Computed values

SevenNet-0 (machine-learned potential) gives TiNbCr2C2 (space group P4mm) a G_VRH of 77.48 GPa, a polycrystalline Young's modulus (Hill) of 211.9 GPa, a second-order elastic constant C11 of 342.5 GPa, a second-order elastic constant C12 of 261.4 GPa, a second-order elastic constant C13 of 194.1 GPa and a second-order elastic constant C33 of 417.5 GPa.
PET-OMAD-S (machine-learned potential) gives dhcp Pd (space group P63/mmc) (started as P63/mmc) a G_VRH of 31.94 GPa, a polycrystalline Young's modulus (Hill) of 90.95 GPa and a total energy with respect to the face-centered cubic phase of 14.20 meV atom⁻¹. Experimentally, Pd (Fm-3m) has a shear modulus of 43 GPa (polycrystal, coarse-grained, fully dense) and a Young's modulus of 117 GPa (cold worked).
DFT (PBEsol) predicts that LuTaO4 (space group Pnc2) has a G_VRH of 35.94 GPa, a polycrystalline Young's modulus (Hill) of 98.89 GPa, a Voigt-Reuss-Hill Poisson ratio ν_VRH of 0.376, a longitudinal acoustic velocity (polycrystalline average) of 4.378 km s⁻¹ and an aggregate shear-wave velocity V_S of 1.953 km s⁻¹.
PET-OMat-S (machine-learned potential) gives ScWC2 (space group P63/mmc) a G_VRH of 156.6 GPa, a polycrystalline Young's modulus (Hill) of 383.6 GPa, a second-order elastic constant C11 of 479.0 GPa, a second-order elastic constant C12 of 98.51 GPa, a second-order elastic constant C13 of 135.8 GPa and a second-order elastic constant C33 of 392.3 GPa.
PET-OMat-S (machine-learned potential) predicts that Sc2ZnPb (space group P4/mmm) has a G_VRH of 19.47 GPa, a polycrystalline Young's modulus (Hill) of 53.17 GPa, a second-order elastic constant C11 of 76.63 GPa, a second-order elastic constant C12 of 64.24 GPa, a second-order elastic constant C13 of 59.36 GPa and a second-order elastic constant C33 of 73.38 GPa.
MACE-MPA-0 (machine-learned potential) predicts that ZnSnO3 (space group Pca21) has a G_VRH of 66.54 GPa, a polycrystalline Young's modulus (Hill) of 173.6 GPa, a Voigt-Reuss-Hill Poisson ratio ν_VRH of 0.304, a longitudinal acoustic velocity (polycrystalline average) of 5.950 km s⁻¹, an aggregate shear-wave velocity V_S of 3.156 km s⁻¹ and a Debye temperature from elastic constants of 464.7 K.
DFT (r2SCAN) predicts that layered LiCoO2 has a G_VRH of 102.3 GPa, a polycrystalline Young's modulus (Hill) of 254.2 GPa, a second-order elastic constant C11 of 400.5 GPa, a second-order elastic constant C12 of 109.2 GPa and a second-order elastic constant C13 of 68.11 GPa. Measurements on it find a shear modulus of 80 GPa (pulse-echo ultrasound) and a Young's modulus of 198 GPa (pulse-echo ultrasound).
PET-OMAD-S (machine-learned potential) predicts that Ag3Al4 (space group I4/mmm) has a G_VRH of 33.37 GPa, a polycrystalline Young's modulus (Hill) of 89.61 GPa, a second-order elastic constant C11 of 143.9 GPa, a second-order elastic constant C12 of 62.27 GPa, a second-order elastic constant C13 of 76.53 GPa and a second-order elastic constant C33 of 135.5 GPa.
MACE-MPA-0 (machine-learned potential) predicts that HfSnSi2O8 (space group I-4m2) has a G_VRH of 90.91 GPa, a polycrystalline Young's modulus (Hill) of 237.6 GPa, a second-order elastic constant C11 of 361.5 GPa, a second-order elastic constant C12 of 69.30 GPa, a second-order elastic constant C13 of 143.5 GPa and a second-order elastic constant C33 of 444.5 GPa.
SevenNet-l3i5 (machine-learned potential) predicts that Y2TiAlO6 (space group P4/mmm) has a G_VRH of 76.04 GPa, a polycrystalline Young's modulus (Hill) of 202.9 GPa, a second-order elastic constant C11 of 310.8 GPa, a second-order elastic constant C12 of 174.0 GPa, a second-order elastic constant C13 of 122.7 GPa and a second-order elastic constant C33 of 373.8 GPa.
PET-OMat-S (machine-learned potential) gives VNb2MoSi8 (space group P4/mmm) a G_VRH of 120.1 GPa, a polycrystalline Young's modulus (Hill) of 291.7 GPa, a second-order elastic constant C11 of 252.3 GPa, a second-order elastic constant C12 of 147.0 GPa, a second-order elastic constant C13 of 96.37 GPa and a second-order elastic constant C33 of 349.1 GPa.
GFN1-xTB (tight binding) predicts that β-Si3N4 (P63/m starting geometry) has a G_VRH of 84.81 GPa, a polycrystalline Young's modulus (Hill) of 222.7 GPa, a second-order elastic constant C11 of 320.0 GPa, a second-order elastic constant C12 of 159.0 GPa and a second-order elastic constant C13 of 113.2 GPa. Measurements on it find a shear modulus of 122 GPa (ceramic, 298 K, hot-pressed with Y2O3 sintering aid), a Young's modulus of 310 GPa (ceramic, hot-pressed, >95% Si3N4), a C11 of 433 GPa (β, single crystal), a C12 of 195 GPa (single crystal, Brillouin scattering) and a C13 of 127 GPa (β, single crystal).
PET-OMat-S (machine-learned potential) predicts that ordered Sn0.125Si0.875 (space group Pm) (in the unit cell of GeSi7) has a G_VRH of 50.72 GPa and a polycrystalline Young's modulus (Hill) of 130.1 GPa.
PET-OMat-S (machine-learned potential) gives Ga3AlAs3Bi (space group Pm) a G_VRH of 31.70 GPa, a polycrystalline Young's modulus (Hill) of 78.85 GPa, a Voigt-Reuss-Hill Poisson ratio ν_VRH of 0.244, a longitudinal acoustic velocity (polycrystalline average) of 4.188 km s⁻¹, an aggregate shear-wave velocity V_S of 2.438 km s⁻¹ and a Debye temperature from elastic constants of 271.6 K.
PET-MAD-S 1.6 (machine-learned potential) predicts that Ti3VB4 (space group Pm) has a G_VRH of 169.3 GPa, a polycrystalline Young's modulus (Hill) of 387.2 GPa, a Voigt-Reuss-Hill Poisson ratio ν_VRH of 0.144, a longitudinal acoustic velocity (polycrystalline average) of 9.181 km s⁻¹, an aggregate shear-wave velocity V_S of 5.922 km s⁻¹ and a Debye temperature from elastic constants of 891.7 K.
PET-OMat-S (machine-learned potential) gives CdCuO2 (space group P-4m2) a G_VRH of 30.08 GPa, a polycrystalline Young's modulus (Hill) of 82.49 GPa, a second-order elastic constant C11 of 226.8 GPa, a second-order elastic constant C12 of 174.9 GPa, a second-order elastic constant C13 of 75.45 GPa and a second-order elastic constant C33 of 81.82 GPa.